Calculated properties

Within HSE06@PBE, a two-dimensional (2D) nanosheet of W3S4Se2 (+1.2% biaxial strain in its plane) is found to have a computed band gap of 2.0 eV.
CoCu intermetallic (space group Cmme) was studied in PBE, where its volume equals 12 Å³/atom.
InAl2BN4 (space group Cm) was studied in SevenNet-0 (machine-learned potential), where its formation energy equals -0.7 eV/atom.
Within rigid-ion Morse (force field), MgCo7O8 (space group P3m1) (+1.5% uniaxial strain along [0001], other dimensions held) (remark: not the ground state) is found to have an energy relative to the unstrained cell of 1.133 meV/atom and a uniaxial stress, positive in tension of 2.035 GPa.
Within PBEsol, a sheet of Mo2S3Se (remark: doubtful) is found to have an electron affinity of 4.2 eV.
CoCuInAl intermetallic (space group P4mm) was studied in LDA (remark: doubtful: it includes the strain energy of another functional's geometry), where its formation energy equals -0.2 eV/atom.
Within CHGNet 0.3.0+D3(BJ) (machine-learned potential), lithium hafnium phosphide (Li5HfP3) (space group C2/c) is found to have a volume of 17 Å³/atom.
BaZn2Sn2 intermetallic (space group P4/nmm) (+2% biaxial strain in the (001) plane) was studied in PBE+D3(BJ) (remark: doubtful), where its density of states within about 0.2 eV of the Fermi level equals 0.323 states/eV per atom.
Within PBEsol, GeSi2N4 (space group Pm) (+3% uniaxial strain along [010]) is found to have a lattice constant a of 7.689 Å, a lattice constant b of 3.055 Å, a lattice constant c of 7.725 Å, a density of 3.892 g/cm³, a mean distance to the nearest neighbour of 1.755 Å and a shortest distance from Si to its first shell of neighbours of 1.725 Å.
A two-dimensional (2D) nanosheet of titanium tin sulfide (TiSnS4) (+2% biaxial strain in its plane) was studied in PBE (remark: doubtful: the gap is so narrow that the bands may be inverted), where its electron effective mass equals 0.55 m_e.
hexagonal cesium magnesium chloride (space group P6_3/mmc) (-1.2% biaxial strain in the (0001) plane) was studied in PBE, where its lowest optical phonon at the zone centre (negative if imaginary) equals 31.51 cm⁻¹ and its mean electronic relative permittivity equals 2.665.
Within LDA, TiHfSiGe (space group Pm) is found to have a density of 8.564 g/cm³, a mean distance to the nearest neighbour of 2.545 Å, a lattice constant a of 5.116 Å, a lattice constant b of 3.706 Å, a lattice constant c of 6.690 Å and a β of the conventional cell of 90.70 °.
Within PBE, Pt2MnGa intermetallic (space group Fm-3m) (remark: without LO-TO splitting) is found to have a highest zone-center phonon of 206 cm-1.
Within PBEsol, Ga2CdGeN4 (space group I-4) (+1.5% biaxial strain in the (001) plane, other dimensions held) is found to have a mean distance to the nearest neighbour of 1.962 Å, a shortest distance from Ge to its first shell of neighbours of 1.904 Å and a longest distance from Ge to its first shell of neighbours of 1.904 Å.
GdCo9In4 (space group I4/mcm) was studied in PBE+U, where its formation energy equals 0.1 eV/atom.
Within r²SCAN, ordered Al0.25Ga0.75P (space group P-43m) is found to have an electron effective mass of 0.32 m_e.
AlGa2PAs2 (space group P3m1) was studied in PET-MAD-S 1.6 (machine-learned potential), where its bulk modulus equals 69 GPa.
wurtzite-stannite Cu2CdGeS4 (space group Pmn21) was studied in r²SCAN, where its volume equals 20 Å³/atom. As measured, Cu2CdGeS4 (Pmn21) has a volume of 19.85 Å³/atom (diffraction).
lithium indium vanadium oxide (Li4InVO6) (space group Cm) (-0.5% biaxial strain in the (001) plane) was studied in GW (G₀W₀@PBE), where its computed smallest direct gap equals 5.110 eV.
As2S3 (arsenic trisulfide) (space group P-1) (-2.25% uniaxial strain along [100], other dimensions held) was studied in LDA, where its electron effective mass equals 0.57 m_e.
YPb2 intermetallic (space group Cmce) was studied in revPBE, where its density of states within about 0.4 eV of the Fermi level equals 0.663 states/eV per atom.
Within PBE+SOC, NiSi2 (nickel disilicide) (space group Fm-3m) is found to have a density of states within about 0.2 eV of the Fermi level of 0.294 states/eV per atom and a mean Fermi velocity of 6.646 10⁵ m/s.
cobalt manganese antimonide (CoMnSb) (space group I-4m2) was studied in MACE-MPA-0 (machine-learned potential) (remark: not the ground state), where its elastic Debye temperature equals 357.8 K.
Within PBEsol, a two-dimensional (2D) nanosheet of tin zinc oxide (Sn3ZnO4) is found to have a lattice constant a of 4.010 Å, a lattice constant b of 7.277 Å, a mean distance to the nearest neighbour of 2.086 Å, a height between the outermost atoms of 2.391 Å, a shortest distance from Sn to its first shell of neighbours of 2.192 Å and a longest distance from Sn to its first shell of neighbours of 2.265 Å.